Computed values

When Mg2PdSi2 (P4/mbm) is calculated with PBEsol, the mean atomic volume is 16.6 Å³/atom.
We ran MACE-MPA-0 (machine-learned potential) on orthorhombic NiO (Cmcm) and found that its mean atomic volume is 9.4 Å³/atom. In the lab, NiO (Fm-3m) shows a volume of 9.12 Å³/atom (diffraction).
When hexagonal Cu<sub>2</sub>ZrYGe<sub>2</sub> (P-6m2) is calculated with HSE06 (remark: without LO-TO splitting), the highest phonon wavenumber at q = 0 (without LO–TO splitting) is 256 cm^-1.
When orthorhombic LiTiB (Cmcm) is calculated with PET-OMAD-S (machine-learned potential) (remark: without LO-TO splitting), the highest phonon wavenumber at q = 0 (without LO–TO splitting) is 872 cm^-1.
When orthorhombic NbTaHf<sub>2</sub>C<sub>4</sub> (Cmmm) is calculated with HSE06 (remark: doubtful: it includes the strain energy of another functional's geometry), the ΔH<sub>f</sub> is -0.89 eV/atom.
We ran PET-OMAD-S (machine-learned potential) on cubic Cu<sub>4</sub>PtAl (F-43m) and found that its mean atomic volume is 12.5 Å³/atom.
When trigonal SnHf<sub>2</sub>S<sub>2</sub>Se<sub>4</sub> (P3m1) (-1% uniaxial strain along [11-20]) is calculated with HSE06+D3(BJ), the mean atomic volume is 23.0 Å³/atom.
We ran LDA on tetragonal CdCs<sub>2</sub>GeS<sub>4</sub> (I-4) and found that its harmonic average of the effective mass of holes over crystal directions is 1.620 m₀.
When Al3P2As (P3m1) (at 2 GPa) is calculated with GFN1-xTB (tight binding), the mean atomic volume is 20.9 Å³/atom.
When HfZrS3Se (Pm) (-1% uniaxial strain along [001]) is calculated with HSE06+D3, the d<sub>max</sub> from S to its first coordination shell is 2.559 Å and the average lateral strain is 0.155 %.
We ran evGW@r²SCAN on MgCN2 (R-3m) (-1% biaxial strain in the (0001) plane) and found that its calculated minimum direct band gap is 7.521 eV.
We ran r2SCAN on rhombohedral TaSc<sub>2</sub>LiO<sub>6</sub> (R3) (+0.75% biaxial strain in the (0001) plane) and found that its mean atomic volume is 11.6 Å³/atom.
We ran HSE06 on Na3Sr3P2Sb (P-62m) and found that its calculated band gap E<sub>g</sub> is 1.54 eV.
When rhombohedral B<sub>2</sub>Al<sub>3</sub>N<sub>3</sub>P<sub>2</sub> (R3m) is calculated with PBEsol, the incompressibility is 155 GPa.
We ran r2SCAN on trigonal SiGe<sub>4</sub>C (P3m1) (at 1.5 GPa) and found that its relative change in volume ΔV/V<sub>0</sub> is -1.585 %.
We ran PBEsol on tetragonal AlKO<sub>2</sub> (I-42d) and found that its direction-averaged optical dielectric constant is 2.760, its direction-averaged n(0) is 1.661 and its n<sub>e</sub> − n<sub>o</sub> is -0.006. In the lab, AlKO2 (cubic, Fd-3m) shows a refractive index of 1.603 (single crystal, at 589 nm).